DFT results

Q: What does vdW-DF-C09 give for TiNiCuAl (space group F-43m) (-0.5% biaxial strain in the (001) plane)?
A: The volume is 13 Å³/atom.

Measurements on unstrained Sb2Se2Te (R3m) find a volume of 28.79 Å³/atom (diffraction).
Q: What does r2SCAN+D3(BJ) give for Sb2Se2Te (space group No. 160) (-0.5% uniaxial strain along [0001])?
A: The volume is 29 Å³/atom.

Task: estimate the PET-MAD-S 1.6+D3(BJ) (machine-learned potential) result for FrAlS2 (space group C2/c).
Answer: volume 32 Å³/atom

Q: What does r2SCAN give for InGa2AlP4 (space group P-42m)?
A: The volume is 22 Å³/atom.